{"compound": "rhombohedral ordered Ga0.2Al0.8P0.2As0.8", "space_group": "R3m", "system": "+1% biaxial strain in the (0001) plane", "method": "HSEsol", "calculated band gap [eV]": 1.90}
{"compound": "rhombohedral Zr3Si3N8", "space_group": "R3", "system": "+2.4% biaxial strain in the (0001) plane", "method": "vdW-DF-C09", "calculated band gap [eV]": 2.34}
{"compound": "NbCl2Br2", "space_group": "Cm", "system": "at 1.5 GPa", "method": "PBE+D3(BJ)", "calculated band gap [eV]": 0.80}
{"compound": "trigonal WMo2ReS8", "space_group": "P3m1", "system": "+2% biaxial strain in the (0001) plane, other dimensions held", "method": "PBE+D3(BJ)", "calculated band gap [eV]": 0.00}
{"compound": "GeHfO3", "space_group": "Pm-3m", "method": "HSE06 hybrid DFT", "calculated band gap [eV]": 2.65}
{"compound": "LiS4Br", "system": "2D form", "method": "GGA-PBE", "calculated band gap [eV]": 0.00}
{"compound": "AlInGa2Sb4", "space_group": "P222", "method": "GGA-PBEsol", "calculated band gap [eV]": 0.00}
{"compound": "rhombohedral GaS", "space_group": "R3m", "method": "r2SCAN+D3(BJ)", "calculated band gap [eV]": 1.81, "experimental value": "GaS (3-layer polytype, R3m): band gap 2.53 eV (nanostructure, optical)"}
{"compound": "tetragonal LaYAl2O6", "space_group": "P4/mmm", "method": "HSE06@PBE", "calculated band gap [eV]": 4.92}
{"compound": "hexagonal ordered Ge0.5Si0.5O2", "space_group": "P6_3mc", "method": "HSE03", "calculated band gap [eV]": 5.74}
{"compound": "Y2InGaO6", "space_group": "P-6m2", "method": "GW (G0W0@PBE)", "calculated band gap [eV]": 3.77}
{"compound": "Ge2SbAlS5", "system": "2D form, -1.6% biaxial strain in its plane", "method": "GLLB-SC", "calculated band gap [eV]": 0.49}